CsErZnTe3 in Cmcm by HSE06+D3 (remark: 4f levels left out) -> calculated direct gap E_g^dir 2.02 eV, calculated E_g (with SOC) 1.72 eV [observed: band gap = 2.12 eV (approximate value)]
half-Heusler yttrium platinum antimonide by GGA-PBEsol -> calculated direct gap E_g^dir 0.35 eV [observed: band gap = 0.16 eV (high-temperature resistivity)]
Ba2Mg3H10 in C2/m by HSE -> calculated direct gap E_g^dir 4.48 eV
TaVO5 in Pnma by HSE -> calculated direct gap E_g^dir 3.57 eV
Li2VF5 in C2/c by HSE -> calculated direct gap E_g^dir 3.75 eV, calculated density 3.12 g/cm³, energy relative to the most stable decomposition products 7 meV/atom
Ba4Bi2O9 in P63/mmc by HSE -> calculated direct gap E_g^dir 3.37 eV
MgMnTe2 in P-4m2 by HSE -> calculated direct gap E_g^dir 3.23 eV, calculated E_g (with SOC) 3.05 eV
wurtz-stannite Cu2CdSiSe4 by HSE -> calculated direct gap E_g^dir 1.58 eV, calculated E_g (with SOC) 1.53 eV
CaAl2O4 in P21 by HSE -> calculated direct gap E_g^dir 6.12 eV
KInO2 in R-3m by HSE -> calculated direct gap E_g^dir 3.87 eV
Ca2(O2)F2 in C2/m by HSE -> calculated direct gap E_g^dir 6.29 eV
Sr2AuSb in Fm-3m by HSE -> calculated direct gap E_g^dir 0.98 eV, calculated E_g (with SOC) 0.71 eV
HfVO4 in P2/c by HSE -> calculated direct gap E_g^dir 2.94 eV
Na2BSO4F3 in P-1 by HSE -> calculated direct gap E_g^dir 8.08 eV
TlCu2NbS4 in Ama2 by r2SCANh -> calculated direct gap E_g^dir 2.47 eV, calculated density 4.86 g/cm³, energy relative to the most stable decomposition products 0 meV/atom
Ag2HgGeSe4 in I-4 by HSE -> calculated direct gap E_g^dir 0.81 eV, calculated E_g (with SOC) 0.71 eV